Simulation summary

Within PBEsol, the (11-20) surface of Na2Ta2SeS3 (P3m1) (6.8 Å film) is found to have a mean NN distance of 2.499 Å, a slab thickness between the outermost nuclei of 5.776 Å and a smallest interatomic separation of 2.357 Å. Within PBEsol, a (0001) slab of Mg₄In₃ (P6₃/m) (film thickness 7.9 Å) (remark: doubtful) is found to have a near-Fermi-level density of states (DOS, window half-width ≈ 0.2 eV) of 0.389 states/eV per atom. Within WC, a (100) slab of YNiCu (Pmma) (film thickness 10.0 Å) (remark: doubtful: it includes the strain energy of another functional's geometry) is found to have a surface energy per unit area of 1.77 J m-2. Within OFR2, the (10-10) surface of AgIn (P6/mmm) (18.1 Å film) is found to have a near-Fermi-level density of states (DOS, window half-width ≈ 0.2 eV) of 0.406 states/eV per atom. Experimentally, As2Te3 (amorphous) has an optical gap of 0.82 eV (298 K, Tauc extrapolation, quadratic law, optical absorption). Within GW (G₀W₀@r2SCAN), beta-As2Te3 (R-3m) (remark: doubtful) is found to have a theoretical widest DOS gap near the Fermi level EF of 0.414 eV and a theoretical ε(lowest unoccupied) − ε(highest occupied) of 0.414 eV. A (100) slab of YAgS₂ (P2/m) (film thickness 13.0 Å) was studied in HISS, where its ionisation energy equals 5.83 eV. Within r²SCAN, Ba₃Au₈Sn₃ (C2/m) is found to have an E_f of -0.60 eV atom⁻¹. Zn₄AsP₇ (P1) was studied in r²SCAN, where its average distance from As to its 4 nearest neighbors equals 2.372 Å. The (110) surface of SnCoGe (F-43m) (6.2 Å film) was studied in optB88-vdW, where its theoretical energy gap equals 0.00 eV. Within HSE06, Mn2Fe2PtNi (Amm2) is found to have a near-Fermi-level density of states (DOS, window half-width ≈ 0.4 eV) of 0.326 states/eV per atom, a near-EF spin polarization of -41.81 % and a largest local spin magnetic moment μ_spin of 3.762 μB. Vanadium incorporated on the Mo sublattice (site 2 of 4) in TiMo₇ (P4/mmm) (1 out of 28) was studied in r²SCAN, where its substitutional energy equals -0.12 eV. Mn₂Ru₂Rh₂SiGe (P-4m2) was studied in PBEsol, where its cell volume per atom equals 13.0 A^3/atom. Experiment gives undoped Bi4Si3O12 (I-43d) an optical gap of 4.35 eV (single crystal, transmission cut-off wavelength). Au incorporated on the Bi sublattice (Au(Bi)) in eulytine (Bi₄Si₃O₁₂) (1 out of 8) was studied in HSE06, where its theoretical widest DOS gap near the Fermi level EF equals 2.830 eV and its theoretical ε(lowest unoccupied) − ε(highest occupied) equals 2.830 eV. Within BEEF-vdW, La incorporated on the Ba sublattice (La(Ba)) in BaMg₂AgGa (I4mm) (1 out of 5) is found to have a near-Fermi-level density of states (DOS, window half-width ≈ 0.4 eV) of 0.692 states/eV per atom. Within BEEF-vdW, NaLiReI6 (P312) (remark: not the ground state) is found to have a net magnetization of 0.33 μB per atom. Within HSE06, the (101) surface of Rb2NiBr4Cl2 (I4/mmm) (17.3 Å film) (remark: doubtful: this k-mesh is coarse for a metal) is found to have an electron affinity χ of 5.63 eV.